crystal; space group; system; measured; theory; remark; result
KTaO3; Pm-3m; started as Pm-3m; highest zone-centre phonon 543 cm⁻¹ (powder, 300 K, infrared reflectivity); r2SCAN; without LO-TO splitting; top optical phonon 531 cm-1
Y2SSe2; R-3m; in the Bi2SSe2 lattice; -; LDA; -; calculated band gap 1.66 eV
Zr4N; Pm-3m; -; -; LAK; -; energy of formation -0.74 eV/atom
NiCu2Sn4; C2/m; +1% uniaxial strain along [001]; -; r2SCAN; -; volume 19.0 Å³/atom
SnPt4Si3S4; P1; -; -; PBEsol; -; "longitudinal speed of sound in a polycrystal 5.327 km/s; transverse speed of sound in a polycrystal 2.948 km/s; elastic Debye temperature 381.9 K"
AlV3; P4/mmm; -; -; MACE-MPA-0 (machine-learned potential); -; volume 13.8 Å³/atom
AgGaGeSe4; I-4; -; -; r2SCAN; -; mean electron mass 0.18 m_e
Zn4Ca2B4ON; Cmmm; -; -; r2SCAN; -; energy of formation -0.51 eV/atom
Mg2GeO4; Fd-3m; [001] axis strained uniaxially by +3%; Mg2GeO4 (spinel, Fd-3m): optical gap 5.1 eV (film, spectroscopic ellipsometry); GW (G0W0@HSE06); -; calculated band gap 6.55 eV
ScSb; P63/mmc; at a pressure of 2 GPa; -; r2SCAN+rVV10; -; calculated band gap 0.00 eV
Sr4N2Se; Cmcm; -; -; PET-OMat-S (machine-learned potential); without LO-TO splitting; top optical phonon 439 cm-1
CsHS; P21/m; -; -; HSEsol; -; calculated band gap 4.21 eV
SrNa2GeI6; R3; in the Na2SrSnI6 lattice; -; r2SCAN; -; calculated band gap 3.28 eV
ZnIr3; P-6m2; in the Co3Zn lattice; -; PBEsol; -; "density of states within about 0.2 eV of the Fermi level 0.633 states/eV per atom; mean Fermi velocity 5.734 10⁵ m/s"
Ag2BaSiSe2Te2; C2; -; -; r2SCAN; -; mean electron mass 0.44 m_e
OsNaF6; R-3; -; -; HSE06; -; energy of formation -2.19 eV/atom
AlK3P2; Ibam; -; -; PBE0; -; calculated band gap 2.23 eV
TiHf5S6; P-62m; -; -; HSE06; -; "longitudinal speed of sound in a polycrystal 5.662 km/s; transverse speed of sound in a polycrystal 3.357 km/s; elastic Debye temperature 433.4 K"
InCuNi2; I4/mmm; -; -; r2SCAN; -; "density of states within about 0.2 eV of the Fermi level 0.351 states/eV per atom; mean Fermi velocity 6.892 10⁵ m/s; Drude plasma energy (mean over directions) 6.081 eV; Drude plasma energy (in the basal plane) 5.206 eV; Drude plasma energy (along c) 7.532 eV; resistivity times mean free path, ρλ (mean over directions) 10.01 10⁻¹⁶ Ω m²"
GaV4Ge; P4/mmm; (001) biaxial strain, ε = +1%; -; mBEEF; -; volume 13.6 Å³/atom
ZrCa6Se8; Fm-3m; -; -; HSE06; without LO-TO splitting; top optical phonon 262 cm-1
SnV3C2; P63/mmc; -; -; HSE06; -; calculated band gap 0.00 eV
TlRb2I3; Immm; -; -; LDA; -; energy of formation -1.44 eV/atom
NH4At; Imm2; -2% biaxial strain in the (001) plane; -; r2SCAN; without LO-TO splitting; top optical phonon 3403 cm-1
Mg2AlGa3O8; R-3m; -; -; PBEsol; -; lowest optical phonon at the zone centre (negative if imaginary) 133.1 cm⁻¹
Ba2Ni2In; R-3m; at 4 GPa; -; HSEsol; -; density of states within about 0.2 eV of the Fermi level 0.859 states/eV per atom
ordered InAs0.5Sb0.5; R-3m; -; -; PET-OMAD-S (machine-learned potential); without LO-TO splitting; top optical phonon 125 cm-1
SnGe4O9; C2; -; -; AK13; -; mean electron mass 1.56 m_e
ordered Ga0.8Al0.2Sb; Imm2; -; Ga0.8Al0.2Sb (alloy, F-43m): band gap 0.94 eV (300 K, cast ingot, p-type 8.6e17 to 2.8e18 cm-3, optical); B3PW91; -; calculated band gap 1.11 eV
CdAgKSeS; P-1; -; -; r2SCAN; -; calculated smallest direct gap 2.582 eV
Mo3NbTa2; R-3m; -; -; PBEsol; -; bulk modulus 235 GPa
ThSiSe; I4/mmm; +4.5% shear, axes [110] and [001]; -; HSE06; without LO-TO splitting; top optical phonon 328 cm-1